Computed values

Formula, Space group, System, Method, Cell volume per atom [A^3/atom], lab value
Ga₄Mg₂O₂S₅Cl₂, #164, -, r2SCAN+rVV10, 19, -
Ta₃S₂, #139, -, r2SCAN+rVV10, 17, Ta3S2 (Aem2): volume 18.05 Å³/atom (diffraction)
GaCuLi₄Se₄, #11, -, DFT (r2SCAN), 19, -
silver metaniobate (AgNbO₃), #148, -, r2SCAN+rVV10, 13, "AgNbO3 (Pbcm): volume 12.15 Å³/atom (292 K, diffraction)"
BeZn₃Se₄, #215, -, r2SCAN+rVV10, 21, -
bixbyite diindium trioxide, -, -, DFT (r2SCAN), 13, volume 12.94 Å³/atom (diffraction)
Mg₂SrN₂, #164, -, hybrid DFT (HSE06), 14, -
yttrium oxyselenide (Y₂O₂Se), #164, -, r2SCAN+rVV10, 17, -
NbSi, #63, -, DFT (r2SCAN), 15, -
Sn₆RhGa₁₆SbO₄₀, #1, -, r2SCANh, 12, -
Ag2SO2, P213, -, DFT (r2SCAN), 15, -
Ca26ThC27Se9, P3m1, -, B3LYP, 19, -
ZnCo₄B₄, #71, -, DFT (r2SCAN), 8, -
ZnIr₂Fe, #187, -, DFT (r2SCAN), 14, -
Bi₃SrBaK₃S₈, #166, -, r2SCAN+rVV10, 28, -
Ti₂₄Sb₂₄O, #146, non-spin-polarized, DFT (r2SCAN), 22, -
actinium dihydride (AcH₂), #225, non-spin-polarized, r2SCAN+rVV10, 17, -
Ac2C2N, C2/m, -, DFT (r2SCAN), 20, -
CoRb₂Te₃O₁₂, #166, -, r2SCANh, 14, -
CaSm2NiO6, P21/c, -, DFT (r2SCAN), 12, -
yttrium disilicide (YSi₂), #191, -, DFT (r2SCAN), 19, volume 17.53 Å³/atom (diffraction)
Cd₂PbS₃, #164, -, r2SCAN+rVV10, 22, -
Bi₂Mo₂Ta₃, #139, -, DFT (r2SCAN), 21, -
FeBiS₃, #54, -, r2SCAN+rVV10, 24, -